{"formula": "rock-salt cobalt(II) oxide", "xc": "r²SCAN", "total magnetic moment per atom [μ_B/atom]": 0.0}
{"formula": "CaNb5In4", "sg": "P4/mmm", "xc": "r²SCAN", "V/N [Å³/atom]": 22}
{"formula": "SnBi2Sb2", "sg": "P-3m1", "case": "(01-11) surface", "xc": "r²SCAN", "γ_surf [J/m²]": 0.3}
{"formula": "BaSnGe", "sg": "P3m1", "xc": "r²SCAN", "total magnetic moment per atom [μ_B/atom]": 0.0}
{"formula": "MgAg7", "sg": "Fm-3m", "case": "spin-orbit: if heavy", "xc": "r²SCAN", "r2SCAN resistivity of a square wire of width 8 nm at 300 K, including any spin-orbit correction [micro-ohm cm]": 13.6}
{"formula": "Ta", "sg": "Im-3m", "xc": "r²SCAN", "V/N [Å³/atom]": 18, "experiment": "volume = 18.06 Å³/atom (diffraction)"}
{"formula": "HfTiSnO6", "sg": "Pna2_1", "xc": "r²SCAN", "calculated band gap [eV]": 3.5}
{"formula": "GaSiPN4(10-11)", "sg": "R-3", "xc": "r²SCAN", "γ_surf [J/m²]": 2.4}